Computed values

formula & space group & system & functional & cell volume per atom [Å3/atom] & experiment \\
\hline
Li2TaNbO6 & R3 & at p = 4.5 GPa & MACE-MPA-0+D3(BJ) (machine-learned potential) & 10.3 & - \\
CsGdCdTe3 & Cmcm & - & PBE+U & 39.7 & volume = 37.29 Å³/atom (293 K, diffraction) \\